LDA+U predicts that ZnCdSe2 in P3m1 has a V/N of 24.0 Å^3/atom.
rev-vdW-DF2 gives FeI2 in P-3m1 (+2% biaxial strain in the (0001) plane) a mean density of states in a window of roughly ±0.4 eV centred on EF of 1.024 states/eV per atom, a highest spin moment of any atom of 3.352 Bohr magnetons, a strain energy per atom of 4.978 meV atom⁻¹ and a mean in-plane stress σ∥ (positive = tensile) of 1.244 GPa. In the lab, unstrained FeI2 (CdI2 type, P-3m1) shows an ordered moment of 3.7 μB (for Fe).
PBE+U gives Tl2MnGaF7 in Imma a magnetic moment per atom of 0.00 μB/atom.
MACE-MPA-0 (machine-learned potential) gives Y2O3 in P21/m a bulk modulus B0 of 139 GPa. Measurements on Y2O3 (Ia-3) find a bulk modulus of 149.5 GPa (single crystal, Brillouin scattering).
LDA predicts that MnFePtPd₅ in Pmmm, #47 (with the lattice vectors of MnFePtNi₅) has a magnetic moment per atom of 0.98 μB/atom.
GFN1-xTB (tight binding) gives ordered Al₀.₇₅In₀.₂₅P in P4̄3m, #215 (+1% [001] uniaxial strain, lateral dimensions fixed) a strain energy per atom of 0.679 meV atom⁻¹ and a stress along the uniaxial loading direction (positive for tension) of 0.958 GPa.
GFN1-xTB (tight binding) gives WMoS₂Se₂ in P6̄m2, #187 (-3% equibiaxial strain in (0001)) (remark: doubtful: it relaxed to a cell whose proportions differ from the given one's by over 8%; without LO-TO splitting) a highest optical phonon frequency at Γ of 412 1/cm.
r2SCAN gives BaSrTi₂O₆ in Amm2, #38 (+3% equibiaxial strain in (001)) (remark: without LO-TO splitting) a highest optical phonon frequency at Γ of 638 1/cm.
PBE gives Ag₂Cu₃InSn₂ in Pm, #6 (+2% equibiaxial strain in (100)) a mean density of states in a window of roughly ±0.2 eV centred on EF of 0.347 states/eV per atom, a strain energy per atom of 3.652 meV atom⁻¹ and a mean in-plane stress σ∥ (positive = tensile) of 1.645 GPa.
LDA gives ordered W₀.₅Mo₀.₅Se₃ in P4/mmm, #123 a V/N of 28.7 Å^3/atom.
GLLB-SC gives Mg₂Zn₂S₃Se in P3m1, #156 a theoretical VBM–CBM gap of 3.11 eV.
PET-OMat-S+D3(BJ) (machine-learned potential) gives ordered Hg₀.₅Zn₀.₅Te in P3m1, #156 a V/N of 31.6 Å^3/atom.
PBE predicts that SrSc2ZrO6 in R32 has an E_form of -3.23 eV/atom.
r2SCAN predicts that InBi in P6₃/mmc, #194 has a V/N of 30.9 Å^3/atom. Measurements on InBi (P4/nmm) find a volume of 29.88 Å³/atom (diffraction).
PBE predicts that KBiTe₂ in R3̄m, #166 (+1.6% equibiaxial strain in (0001)) (remark: doubtful) has a static k value of 38.0.
revPBE predicts that SnSi7 in P-43m (+1% biaxial strain in the (001) plane) has a V/N of 22.7 Å^3/atom.
PET-MAD-S 1.6 (machine-learned potential) predicts that PdIrGe in P6₃/mmc, #194 (external pressure of 16 GPa) has a V/N of 13.6 Å^3/atom.
PBE0 gives ordered Sn₀.₅Si₀.₅O₂ in Pnc2, #30 a theoretical VBM–CBM gap of 4.55 eV.
MACE-MPA-0 (machine-learned potential) predicts that L12 AuNi₃ (remark: without LO-TO splitting) has a highest optical phonon frequency at Γ of 225 1/cm.
EAM (force field) predicts that CoNi2Pd in P3m1 has an isotropic shear modulus μ (Hill approximation) of 55.54 GPa, a VRH Young's modulus of 148.5 GPa, an elastic stiffness coefficient c11 of 245.0 GPa, an elastic stiffness coefficient c12 of 134.3 GPa, an elastic stiffness coefficient c13 of 91.99 GPa and an elastic stiffness coefficient c33 of 245.4 GPa.
r2SCAN gives Ag₃CuIn₈ in C222, #21 (-3% equibiaxial strain in (001)) (remark: doubtful) a mean density of states in a window of roughly ±0.4 eV centred on EF of 0.299 states/eV per atom and a strain energy per atom of 20.50 meV atom⁻¹.
PBEsol predicts that InAsF4 in Cmmm has a V/N of 18.1 Å^3/atom.
PET-MAD-S 1.6+D3(BJ) (machine-learned potential) gives NaBaZrBiO₆ in F4̄3m, #216 a V/N of 14.4 Å^3/atom.
MACE-MPA-0 (machine-learned potential) gives Co₃Au₃InSn in Pmm2, #25 an E_form of 0.26 eV/atom.